Computed values

Task: estimate the PBEsol+DMFT result for an aluminum-for-iron substitution (AlFe) in Zr₃FeN [Cmcm, No. 63] (1-in-6 replacement).
Answer: largest persistent d-electron local moment in the paramagnet 0.418 μB and largest instantaneous d-shell magnetic moment 1.868 μB

Task: estimate the SCAN+rVV10 result for K₄Pd₂Te₃Se [Cm, No. 8] (remark: doubtful: it includes the strain energy of another functional's geometry).
Answer: alloy formation enthalpy from the Cmc21 parent compounds K₂PdSe₂ and K₂PdTe₂ 9.994 meV per atom

Task: estimate the DFT (r2SCAN) result for NaLi3S4 [C222].
Answer: hole conductivity effective mass (directional harmonic mean) 0.847 m_e and ω_max(Γ) of the simulation cell 514.8 cm⁻¹

Task: estimate the hybrid DFT (HSE06) result for a zirconium-for-yttrium substitution (ZrY) in Y₂Al₃Si₂ [C2/m, No. 12] (1-in-8 replacement).
Answer: average DOS within approximately ±0.4 eV of the Fermi level 0.228 states/eV per atom

Q: What does mBEEF give for Sr₃InO(112̄0) [P6₃/mmc, No. 194] (10.9 Å thin film)?
A: The average DOS within approximately ±0.2 eV of the Fermi level is 0.802 states/eV per atom.

Task: estimate the SOGGA result for a neutral vacancy on the copper sublattice (VCu) in ZrCuGa [Imm2, No. 44] (24-atom supercell).
Answer: average DOS within approximately ±0.4 eV of the Fermi level 0.682 states/eV per atom

Task: estimate the hybrid DFT (HSE06) result for SrBiO₂Br [P2₁/m, No. 11].
Answer: V/N 23.3 Å³ per atom
As measured, SrBiO2Br (Cmcm) has a volume of 20.88 Å³/atom (diffraction).

Q: What does optB86b-vdW give for MnCu₃N [Pm3̄m, No. 221] (remark: doubtful: it includes the strain energy of another functional's geometry)?
A: The alloy formation enthalpy from the Pm3̄m parent compounds Cu₄N and Mn₄N is 237.2 meV per atom.